Calculated properties

We ran PET-OMat-S (machine-learned potential) on Bi2MnCa (space group No. 119) (uniaxial [100] strain of +1.5%) and found that its volume is 28.0 Å³ per atom. When unstrained Bi2MnCa (P4/nmm) is measured, the volume is 28.05 Å³/atom (diffraction).
We ran DFT (PBE) on Sn5Cu4Co10Cr (space group No. 166) and found that its lattice constant a is 4.214 Å and its lattice constant c is 51.58 Å.